When NaCl-type MgSe is calculated with PBE (remark: without LO-TO splitting), the highest Γ-point phonon frequency is 173 cm^-1. When ScGaN2 (P3m1) is calculated with GW (G0W0 from PBE), the calculated direct gap Eg,dir is 3.024 eV. When Mg2Co3Fe3C2 (P-4m2) is calculated with MACE-MPA-0 (machine-learned potential), the bulk modulus B is 166 GPa. We ran PBE on ZrPd4AuZn2 (R-3m, rhombohedral) (under 10 GPa) and found that its DOS near EF (about ±0.2 eV) is 0.547 states/eV per atom. We ran PBEsol on SrTiO3 (P6_3/mmc, hexagonal) (remark: without LO-TO splitting) and found that its highest Γ-point phonon frequency is 860 cm^-1. Measurements on SrTiO3 (cubic perovskite, Pm-3m) find a highest zone-centre phonon of 546.1 cm⁻¹ (single crystal, 300 K, FTIR reflectivity). We ran PBEsol on Sc2GaAlN4 (Imm2, orthorhombic) (uniaxial strain ∥ [010]: +0.5%) and found that its average volume per atom is 10.2 Å^3/atom. We ran SevenNet-0 (machine-learned potential) on Ag5Pb2O6 (P-31m, trigonal) and found that its formation energy is -0.51 eV per atom. When HCoSe2 (Cmcm, orthorhombic) (under 2.5 GPa) is calculated with PET-OMat-S (machine-learned potential), the average volume per atom is 16.3 Å^3/atom. We ran WC on rock-salt AlAs (remark: doubtful: it includes the strain energy of another functional's geometry) and found that its energy difference ΔE with respect to the zincblende phase is 212.9 meV/atom. When Fe4AsPCl2 (P4mm, tetragonal) (under biaxial strain of +3% in the (001) plane, other dimensions fixed) is calculated with PBE+D3(BJ) (remark: doubtful), the energy relative to the unstrained structure is 14.40 meV/atom. When Rb2Pd3Se4 (Fddd, orthorhombic) is calculated with MACE-MPA-0+D3(BJ) (machine-learned potential), the average volume per atom is 26.0 Å^3/atom. When LuKTe2 (I4/mcm, tetragonal) is calculated with SevenNet-0 (machine-learned potential), the softest optical mode frequency at q = 0 (negative if unstable) is 41.04 cm^-1. We ran PBEsol on CuZr2 (C2/m, monoclinic) (-3.6% equibiaxial strain in (010)) and found that its unit-cell parameter a is 10.09 Å, its b is 3.359 Å, its c lattice constant is 7.800 Å, its crystal density is 7.437 g cm⁻³, its mean NN distance is 2.598 Å and its shortest Cu nearest-neighbour distance is 2.436 Å. When TiHfCN (P4/mmm, tetragonal) is calculated with PBEsol, the DOS near EF (about ±0.2 eV) is 0.282 states/eV per atom and the average Fermi velocity is 6.896 10⁵ m/s. We ran r2SCAN on Sc4InAlN6 (C2/m) and found that its calculated band gap is 1.29 eV. When HfTaCSi (R3m, rhombohedral) is calculated with PBEsol, the DOS near EF (about ±0.2 eV) is 0.608 states/eV per atom and the average Fermi velocity is 4.235 10⁵ m/s. We ran PBE+U on FeHg2F6 (P-3m1, trigonal) and found that its unit-cell parameter a is 9.992 Å and its c lattice constant is 5.192 Å. We ran PBE0@PBE on Rb2TaNbO6 (Pm, monoclinic) and found that its calculated band gap is 4.60 eV. We ran PBEsol on CsCl-type LiAg (Pm-3m) (+2% uniaxial strain along [110], other dimensions held) and found that its mean NN distance is 2.693 Å, its shortest Ag nearest-neighbour distance is 2.693 Å and its d_max from Ag to its first coordination shell is 2.729 Å. When PbSiGe2 (P3m1, trigonal) (under biaxial strain of +1.6% in the (0001) plane, other dimensions fixed) is calculated with PBEsol, the DOS near EF (about ±0.4 eV) is 0.173 states/eV per atom, the energy relative to the unstrained structure is 5.191 meV/atom and the average in-plane normal stress (+ tensile, − compressive) is 1.926 GPa. When a two-dimensional crystal of Hf2Se3S3 is calculated with PBE (remark: doubtful), the valence band maximum below the vacuum level is 5.72 eV. We ran PBEsol on TiTa3Co8 (P-4m2, tetragonal) (-2% equibiaxial strain in (001)) and found that its strain along the (001) plane normal is 1.879 %. When MnCoSn2O6 (R3, rhombohedral) (-3% equibiaxial strain in (0001)) is calculated with PBE (remark: not the ground state), the net magnetic moment μ is 0.79 μB per atom. We ran PET-OMat-S (machine-learned potential) on Fe2CoPtNi8 (Amm2) and found that its Hill-averaged shear modulus GH is 88.97 GPa and its aggregate Young's modulus Y (VRH) is 230.9 GPa. When Li2MnO2F (Cc, monoclinic) (under biaxial strain of +2% in the (001) plane, other dimensions fixed) is calculated with r2SCAN, the net magnetic moment μ is 0.67 μB per atom. We ran PBE on Sc2In3BN6 (Cm, monoclinic) and found that its average volume per atom is 13.8 Å^3/atom. We ran PBE+D3(BJ) on Ni3TeP3Cl3 (R3, rhombohedral) (uniaxial strain ∥ [0001]: -1.6%) and found that its DOS near EF (about ±0.2 eV) is 0.641 states/eV per atom, its energy relative to the unstrained structure is 0.504 meV/atom and its axial stress under uniaxial loading (tensile positive) is -0.489 GPa. When ThNi5 (P6/mmm) (+1.5% biaxial strain in the (0001) plane) is calculated with PBEsol, the net magnetic moment μ is 0.17 μB per atom. We ran PBEsol on BeHgZn2Te4 (C2, monoclinic) and found that its unit-cell parameter a is 8.549 Å, its b is 24.44 Å, its c lattice constant is 6.043 Å, its crystal density is 6.328 g cm⁻³, its mean NN distance is 2.591 Å and its β (conventional cell) is 135.0 degrees. We ran PBE on Nb2MnCoSb2 (R3m, rhombohedral) (uniaxial strain ∥ [11-20]: +3%) and found that its energy relative to the unstrained structure is 8.876 meV/atom and its axial stress under uniaxial loading (tensile positive) is 5.406 GPa. When Cd6ZnSTe6 (Cm, monoclinic) is calculated with HSE06@PBE, the calculated band gap is 1.41 eV. When PbSc2B2O7 (R32) is calculated with PBE, the average volume per atom is 17.1 Å^3/atom.